Computed values

At the PBE+D3(BJ) level, orthorhombic W3NbS8 in Imm2 shows a volume of 17.6 Å^3/atom.

According to r2SCAN, L10 NiFe in P4/mmm (+0.5% biaxial strain in the (001) plane) has a volume of 11.2 Å^3/atom. Measurements on unstrained NiFe (P4/mmm) find a volume of 11.49 Å³/atom (diffraction).

At the r2SCAN level, PbMg3S4 in R3m (at 4 GPa) shows a volume of 23.6 Å^3/atom.

At the PET-OMAD-S (machine-learned potential) level, tetragonal RhRe in P4/mmm shows a volume of 13.9 Å^3/atom.